Calculated properties

PBEsol+D3 gives AlB3Sb3As in R3m (remark: doubtful: it includes the strain energy of another functional's geometry) a formation enthalpy of 0.36 eV/atom.
PBE+D3(BJ) gives Al2 As5 Ga3 in R3m (remark: doubtful: it includes the strain energy of another functional's geometry) a formation enthalpy of -0.37 eV/atom.
PBE+D3(BJ) gives a free-standing 2D crystal of Hf1 Se6 Ti1 Zr1 in R3 (1 monolayer) a formation enthalpy of -1.14 eV/atom.
PET-OMat-S (machine-learned potential) gives hexagonal tantalum diboride a formation enthalpy of -0.64 eV/atom. When it is measured, the formation enthalpy is -194.7 kJ/mol (298 K, calorimetry).
RPBE gives AgNbO3 (silver niobate) in R-3c (remark: doubtful: it includes the strain energy of another functional's geometry) a formation enthalpy of -1.38 eV/atom.
PET-OMat-S (machine-learned potential) predicts that high-temperature LaIr2Si2 has a formation enthalpy of -1.03 eV/atom.
PET-OMat-S (machine-learned potential) predicts that Ba1 S3 Ta1 in P63/mmc has a formation enthalpy of -1.51 eV/atom.
AM05 gives NiAs-type PtSb in P63/mmc (remark: doubtful: it includes the strain energy of another functional's geometry) a formation enthalpy of -0.38 eV/atom. In the lab, it shows a formation enthalpy of -105 kJ/mol, or -0.545 eV/atom (298.15 K, direct synthesis calorimetry).